compound, space group, system, theory, remark, result, experiment
delafossite CuInO₂, -, ε_biax = +1.5% in the (0001) plane, PBE, without LO-TO splitting, highest phonon wavenumber at q = 0 (without LO–TO splitting) 621 cm-1, "unstrained CuInO2 (3-layer polytype, R-3m): highest zone-centre phonon 678 cm⁻¹ (powder, Raman)"
Ta2O5, Pmm2, +2.25% shear strain between [001] and [100], optB88-vdW, -, calculated bandgap energy 1.9 eV, unstrained Ta2O5 (phase not stated): band gap 4.0 eV
tetragonal Ca₂TiSnO₆, P4/mmm, -, MACE-MPA-0 (machine-learned potential), without LO-TO splitting, highest phonon wavenumber at q = 0 (without LO–TO splitting) 807 cm-1, -
Zn2HfSnO6, R3, +4.5% shear strain between [0001] and [11-20], HSE06@PBE, -, calculated Eg^dir 4.270 eV, -
tetragonal ordered HgBr₀.₅I₀.₅, I4mm, ε_biax = +1% in the (110) plane, r²SCAN, -, hole eff. mass (directional harmonic avg.) 1.052 m0; total energy per atom referenced to zero strain 1.312 meV per atom; average in-plane stress (tensile positive) 0.605 GPa, -
rhombohedral TaCr₃Si₄, R3, uniaxial strain ε = +2% along [0001], PBE, -, average DOS within approximately ±0.2 eV of the Fermi level 0.890 states/eV per atom, -
rhombohedral Li₄NCl, R3̄m, "-3% biaxial strain parallel to (0001), zero out-of-plane strain", WC, -, effective mass of electrons 0.41 m0, -
cubic NiAg₃, Pm3̄m, -, PBE, -, crystal density 9.903 g/cc; average nearest-neighbour interatomic distance 2.830 angstrom; length of lattice vector a 4.002 angstrom; mean Ag-site bond distance (CN = 12) 2.830 angstrom, -
orthorhombic CuBiF₄, Cmmm, under 12 GPa, PBEsol, doubtful, length of lattice vector a 6.215 angstrom, -
K10N3Br, P-6m2, -, PET-OMAD-S (machine-learned potential), -, heat of formation 0.2 eV/atom, -
monoclinic Ta₃SbO₁₀, Pm, -, MACE-MPA-0 (machine-learned potential), -, Hill shear modulus 27.20 GPa; aggregate Young's modulus Y (VRH) 64.15 GPa; Hill-averaged Poisson ratio 0.179; vL (polycrystal) 3.485 km/s; transverse elastic wave velocity in the polycrystal 2.179 km/s; Debye temperature derived from elastic moduli 277.5 K, -
rhombohedral Zr₅CN₄, R3̄m, -, LDA, -, average DOS within approximately ±0.2 eV of the Fermi level 0.322 states/eV per atom, -
cubic CoNiCuIn, F4̄3m, -, MACE-MPA-0 (machine-learned potential), -, heat of formation 0.2 eV/atom, -
tetragonal BVO₄, I4̄, under 2 GPa, PBE, doubtful, effective mass of electrons 2.66 m0, -
trigonal AgMnCrF₆, P321, -, PBE+U, -, net magnetization 0.9 μB per atom, -
trigonal MgCoO₂, P3m1, -, PET-OMat-S (machine-learned potential), not the ground state, mean atomic volume 12 Å³/atom, -